{"compound": "cubic V2Pr2O7", "space_group": "Fd-3m", "method": "DFT-PBEsol", "volume [A^3/atom]": 12}
{"compound": "tetragonal InH2F", "space_group": "P4/mmm", "system": "-0.75% uniaxial strain along [001]", "method": "DFT (LDA)", "D(E) averaged from about 0.2 eV below to about 0.2 eV above EF [states/eV per atom]": 0.069, "energy difference ΔE with respect to the unstrained lattice [meV per atom]": 0.663, "uniaxial stress (tension positive) [GPa]": -1.955}
{"compound": "tetragonal RuLaSi", "space_group": "P4/nmm", "system": "-4.5% biaxial strain in the (001) plane", "measured": "unstrained RuLaSi (P4/nmm): volume = 20.92 Å³/atom (diffraction)", "method": "DFT-PBE", "volume [A^3/atom]": 21}
{"compound": "hexagonal aluminum monosulfide", "space_group": "P63mc", "method": "PET-OMat-S+D3(BJ) (machine-learned potential)", "volume [A^3/atom]": 21}
{"compound": "tetragonal NiPr2O4", "space_group": "P42/ncm", "method": "PBE+U", "formation energy per atom [eV per atom]": -3.0}
{"compound": "trigonal ordered Sn0.25Si0.75O2", "space_group": "P3", "system": "+3% biaxial strain in the (0001) plane", "method": "RPBE", "theoretical band gap [eV]": 3.5}
{"compound": "tetragonal tungsten trisulfide", "space_group": "P4/mbm", "method": "DFT-r2SCAN", "remark": "doubtful: it includes the strain energy of another functional's geometry", "formation energy per atom [eV per atom]": -0.3}
{"compound": "cubic AlFeLa2O6", "space_group": "Fm-3m", "system": "at 12 GPa", "method": "DFT-PBEsol", "remark": "doubtful: the cells may be in different spin or electronic states, so their differences needn't come from the stated change", "a-axis lattice constant [Å]": 7.418, "ρ [g/cm^3]": 7.430, "average nearest-neighbour interatomic distance [Å]": 2.002, "minimum first-shell coordination distance d_min of La [Å]": 2.623, "longest La–X distance (X = first-shell neighbor) [Å]": 2.623, "relative change in volume ΔV/V0 [%]": -9.741}
{"compound": "hexagonal Ga6N5P", "space_group": "P-6m2", "method": "HSE06@PBE", "theoretical band gap [eV]": 1.0}
{"compound": "PbCdSeTe", "space_group": "R3m", "method": "DFT-r2SCAN", "formation energy per atom [eV per atom]": -0.5}
{"compound": "tetragonal MgNaAs", "space_group": "P4/nmm", "system": "-2.4% biaxial strain in the (001) plane", "method": "PBE0@PBE", "theoretical band gap [eV]": 2.4}
{"compound": "monoclinic ordered Ba0.5Sr0.5Hf0.5Ti0.5O3", "space_group": "Cm", "system": "+2% uniaxial strain along [001], other dimensions held", "method": "DFT-r2SCAN", "uniaxial stress (tension positive) [GPa]": 6.260}
{"compound": "κ-aluminum oxide", "system": "+1.5% shear strain between [001] and [010]", "method": "PET-MAD-S 1.6 (machine-learned potential)", "energy difference ΔE with respect to the unstrained lattice [meV per atom]": 0.739, "shear stress τ [GPa]": 1.720}
{"compound": "lithium oxybromide antiperovskite", "method": "DFT (LDA)", "theoretical band gap [eV]": 4.3}
{"compound": "orthorhombic niobium(V) oxide", "space_group": "Pmmn", "system": "-2% uniaxial strain along [001]", "method": "DFT-PBEsol", "min. optical phonon freq. at Γ (imag. as negative) [cm-1]": 29.02}
{"compound": "tetragonal Ta4BC", "space_group": "P4/mcc", "method": "DFT-r2SCAN", "formation energy per atom [eV per atom]": -0.4}
{"compound": "Mg2TiSiO6", "space_group": "R3", "system": "+3% uniaxial strain along [0001]", "method": "DFT-PBE", "mean transverse normal strain [%]": -0.432}
{"compound": "Pt4Se7Te", "space_group": "Cm", "method": "r2SCAN+D3(BJ)", "volume [A^3/atom]": 21}
{"compound": "orthorhombic ordered SnS0.5Se0.5", "space_group": "Pmc21", "method": "TPSS", "remark": "doubtful: it includes the strain energy of another functional's geometry", "energy relative to the ordered Pmn21 structure [meV per atom]": 1.682}
{"compound": "rhombohedral FeRuBi2O6", "space_group": "R3", "system": "-3.6% biaxial strain in the (0001) plane", "method": "MACE-MPA-0 (machine-learned potential)", "energy difference ΔE with respect to the unstrained lattice [meV per atom]": 21.54, "avg. in-plane stress (+ = tension) [GPa]": -7.277}
{"compound": "wurtzite InSb", "space_group": "P63mc", "system": "-1% biaxial strain in the (0001) plane", "measured": "InSb (P63mc): a = 4.571, c = 7.522 Å (nanostructure, X-ray diffraction); unstrained InSb (zinc blende, F-43m): density = 5.74 g/cm³ (solid at melting point)", "method": "DFT-r2SCAN", "a-axis lattice constant [Å]": 4.578, "c-axis length [Å]": 7.645, "ρ [g/cm^3]": 5.662, "average nearest-neighbour interatomic distance [Å]": 2.819, "minimum first-shell coordination distance d_min of Sb [Å]": 2.819, "longest Sb–X distance (X = first-shell neighbor) [Å]": 2.841}
{"compound": "rhombohedral ordered K0.5Li0.5TaO3", "space_group": "R32", "system": "at 4 GPa", "method": "DFT-PBEsol", "relative change in volume ΔV/V0 [%]": -2.818}
{"compound": "monoclinic HfGeSi4N8", "space_group": "Pm", "method": "r2SCAN+rVV10", "remark": "doubtful: it includes the strain energy of another functional's geometry", "formation energy per atom [eV per atom]": -1.1}
{"compound": "cubic niobium dioxide", "space_group": "Fm-3m", "method": "revTPSS", "remark": "doubtful: it includes the strain energy of another functional's geometry", "energy relative to the C2/m phase [meV per atom]": 165.0}